DFT results

1. Cs4Zn2SnSi (Amm2): SCAN calculated minimum vertical band gap 0.671 eV
2. triclinic Zn₂HgCdSe₃Te (P1, triclinic): PBE0 calculated energy band gap 1.88 eV
3. trigonal Cd₄Zn₂SeTe₅ (P3m1, trigonal), +3% biaxial strain in the (0001) plane, other dimensions held: HSE06 hybrid DFT average nearest-neighbor distance 2.749 Å, smallest first-neighbour distance of cadmium 2.779 Å, d_max from Cd to its first coordination shell 2.870 Å
4. Fr3CsCuBr3 (Amm2): vdW-DF2 electron effective mass 0.57 m0
5. orthorhombic Al₃Rh₅ (Cmmm, orthorhombic): v2-sregTM density of states N(E) averaged over approximately EF ± 0.2 eV 0.552 states/eV per atom
6. NiAs-type NbS (P6₃/mmc, hexagonal), -3% biaxial strain in the (10-10) plane: HISS density of states N(E) averaged over approximately EF ± 0.2 eV 0.472 states/eV per atom, average Fermi velocity 7.481 10⁵ m/s, strain energy 33.64 meV per atom, average of the two in-plane principal stresses (tension taken as positive) -11.75 GPa
7. tetragonal Ga₂NiSe₄ (I-4, tetragonal): WC net magnetic moment μ 0.21 Bohr magnetons per atom
8. orthorhombic FeTi₃ (Immm, orthorhombic): MACE-MPA-0 (machine-learned potential) formation enthalpy -0.19 eV per atom
9. Hf2NbGa (P4/mmm): PET-OMAD-S (machine-learned potential) formation enthalpy -0.27 eV per atom
10. trigonal GaBaPO (P3m1, trigonal): evGW@r2SCAN calculated energy band gap 2.90 eV
11. rhombohedral Ga₄CdP₄Se (R3m, rhombohedral), on the lattice of CdGa4As4Se: r2SCAN meta-GGA lowest optical phonon frequency at Γ (imaginary shown as negative) 41.60 cm⁻¹
12. tetragonal ZnAu₃Sc₂Mg₂ (P-4m2, tetragonal): PET-OMat-S (machine-learned potential) K0 89 GPa
13. monoclinic PbBeS₂ (C2/m, monoclinic): HSE06 hybrid DFT calculated minimum vertical band gap 1.661 eV
14. rhombohedral MgCN₂ (R-3m, rhombohedral), +1% biaxial strain in the (11-20) plane: SevenNet-0 (machine-learned potential) cell volume per atom 11.3 Å³ per atom
15. orthorhombic GaFe₅ (Cmmm, orthorhombic), -1.6% biaxial strain in the (001) plane: r2SCAN+rVV10 net magnetic moment μ 2.18 Bohr magnetons per atom
16. rhombohedral Al₂In₂P₃As (R3m, rhombohedral), +2% uniaxial strain along [0001], other dimensions held: DFT (PBEsol) (remark: doubtful) ε(0) 13.0
17. tetragonal AgZnPd₆Fe₄ (I4/mmm, tetragonal): AM05 density of states N(E) averaged over approximately EF ± 0.4 eV 0.712 states/eV per atom, spin polarisation of the electronic states near the Fermi level -57.08 %, highest spin magnetic moment among all atomic sites 3.072 Bohr magnetons
18. tetragonal AgMgRbTe₂ (I-4m2, tetragonal): PET-OMat-S (machine-learned potential) cell volume per atom 33.0 Å³ per atom
19. monoclinic Zr₄Ti₂N₃ (Cm, monoclinic), on the lattice of Ti2Nb4N3: LAK density of states N(E) averaged over approximately EF ± 0.2 eV 0.681 states/eV per atom
20. hexagonal ZnTe (P6₃mc, hexagonal): GW (G0W0@r2SCAN) calculated minimum vertical band gap 2.489 eV [experiment: ZnTe (P63mc): band gap 2.3 eV (nanostructure, micro-photoluminescence of single nanowires at room temperature)]
21. orthorhombic IrOI₂ (Immm, orthorhombic): HSE06+D3(BJ) density of states N(E) averaged over approximately EF ± 0.2 eV 0.348 states/eV per atom, average Fermi velocity 5.538 10⁵ m/s
22. TaRe3 (P2/m): DFT (PBEsol) lowest optical phonon frequency at Γ (imaginary shown as negative) 92.50 cm⁻¹
23. tetragonal Zr₂Sc (I4/mmm, tetragonal): DFT-LDA (remark: doubtful) average Fermi velocity 2.389 10⁵ m/s
24. CdBe2S2Se (C222): DFT (PBEsol) ε(0) 16.8
25. CaPdNiP2 (I-4m2), +3.6% uniaxial strain along [001], other dimensions held: DFT (PBEsol) lowest optical phonon frequency at Γ (imaginary shown as negative) 87.77 cm⁻¹
26. cubic AuCa₂As (Fm-3m, cubic): DFT (PBEsol) cell volume per atom 22.8 Å³ per atom
27. MgIn2SiN4 (I-42m): r2SCAN meta-GGA calculated minimum vertical band gap 1.851 eV
28. orthorhombic SnIr₃Ti₃Li₃Si₂ (Imm2, orthorhombic), +2.25% biaxial strain in the (100) plane: r2SCAN+D3(BJ)-ATM+SOC cell volume per atom 14.2 Å³ per atom
29. tetragonal ZnPdPtHf (I-4m2, tetragonal): r2SCAN+rVV10 formation enthalpy -0.86 eV per atom
30. monoclinic BiMg₂Li₃O₆ (C2/m, monoclinic): MACE-MPA-0 (machine-learned potential) K0 94 GPa
31. Ba4Hg (I4/m): PET-OMat-S (machine-learned potential) lowest optical phonon frequency at Γ (imaginary shown as negative) 38.92 cm⁻¹
32. AgAuAl2O4 (P-6m2), at 2.5 GPa: DFT (PBEsol) (remark: without LO-TO splitting) maximum zone-center phonon frequency (no LO-TO splitting) 787 cm⁻¹